DFT results

| Compound | Space group | System | Method | Remark | Result | lab value |
|---|---|---|---|---|---|---|
| AgPtZr | I4mm | - | MACE-MPA-0 (machine-learned potential) | - | lowest q = 0 optical phonon frequency ν_opt (minus sign if imaginary) 109.1 1/cm | - |
| RuLaCa2O6 | P-1 | on the lattice of Ba2LaRuO6 | DFT (LDA) | - | largest on-site spin moment 1.948 μ_B | - |
| InCl2Br | Cm | - | rVV10 | - | highest zone-center phonon frequency of the computed cell 253.9 1/cm | - |
| ZnMgTi2La4N2 | I4/mmm | - | DFT (r2SCAN) | - | formation energy from the elements -0.76 eV per atom | - |
| Y4AsP2Se | P2/m | - | BEEF-vdW | - | V/N 23.6 Å³ per atom | - |
| BeLiP | P-6m2 | - | PET-OMat-S (machine-learned potential) | doubtful: it relaxed to a cell whose proportions differ from the given one's by over 8% | V/N 12.0 Å³ per atom | BeLiP (P4/nmm): volume 13.15 Å³/atom (diffraction) |
| Sr3Ga2S6 | I4/mmm | - | DFT-PBEsol | - | V/N 23.3 Å³ per atom | - |
| ZnPd2Nb | I4/mmm | - | DFT (r2SCAN) | - | density of states N(E) averaged over approximately E_F ± 0.4 eV 0.769 states/eV per atom; isotropic shear modulus μ (Hill approximation) 44.94 GPa; Young's modulus (Voigt–Reuss–Hill average) 124.8 GPa; highest zone-center phonon frequency of the computed cell 232.3 1/cm; Poisson's ratio (Voigt–Reuss–Hill average) 0.389 | - |
| Pd3ScMg2 | P4/mmm | - | TM | - | density of states N(E) averaged over approximately E_F ± 0.2 eV 0.480 states/eV per atom | - |
| Cd2SiO4 | I-42d | - | DFT-PBEsol | - | density ρ 5.516 g/cm^3; mean nearest-neighbor separation 1.804 angstrom; lattice constant a 7.529 angstrom; lattice constant c 6.733 angstrom; mean distance d_avg of the 4 nearest atoms from the Cd site 2.194 angstrom | - |
| AgYS2 | P2/m | - | SCAN | - | computed band gap E_g 2.35 eV | - |
| ZrHfO2 | P321 | - | DFT (r2SCAN) | - | V/N 12.7 Å³ per atom | - |
| CaMgSn2O6 | R3 | - | mTASK | doubtful | hole conductivity effective mass (directional harmonic mean) 3.961 m0 | - |
| RbNaSn2Cl6 | R3 | - | SG4 | doubtful: it includes the strain energy of another functional's geometry | formation energy from the elements -1.31 eV per atom | - |
| Mn2SnO4 | Cmmm | - | DFT (r2SCAN) | - | largest on-site spin moment 4.403 μ_B | - |
| BaSrAuAs | F-43m | - | EV93 | - | refractive index difference n_e − n_o 0.000 | - |